Calculated properties

NiRuCu2 (space group I4/mmm, no. 139) | MACE-MPA-0 (machine-learned potential) | bulk modulus B 185 GPa
Ba2MoWO8 (space group I-4, no. 82) | PET-OMAD-S (machine-learned potential) | bulk modulus B 60 GPa
Li2HCl (space group P4/mmm, no. 123) | GGA-PBEsol | bulk modulus B 34 GPa
ZrRuPtSi2 (space group I-4m2) | SevenNet-0 (machine-learned potential) | bulk modulus B 185 GPa
zinc-blende InP (space group F-43m), -1.5% uniaxial strain along [001] | GGA-PBEsol | bulk modulus B 68 GPa; vs experiment: unstrained InP (F-43m): bulk modulus = 71.1 GPa
Ge2SiC (space group P-4m2, no. 115), -1.5% equibiaxial strain in (001) | GGA-PBEsol | bulk modulus B 121 GPa
ZrTaSi2 (space group P4/mmm, no. 123) | GGA-PBEsol | bulk modulus B 144 GPa
CaNi2Ge2 (space group I4/mmm, no. 139) | GGA-PBEsol | bulk modulus B 99 GPa
Mo3Ni (space group Pm-3m, no. 221) | GGA-PBEsol | bulk modulus B 263 GPa
ScAl2N3 (space group P3m1, no. 156), ε_[0001] = +1%, uniaxial | GGA-PBEsol | bulk modulus B 172 GPa
Cu3Au-type Cu3Pt | GGA-PBEsol | bulk modulus B 198 GPa
WC-type zirconium monotelluride | PET-OMAD-S (machine-learned potential) | bulk modulus B 100 GPa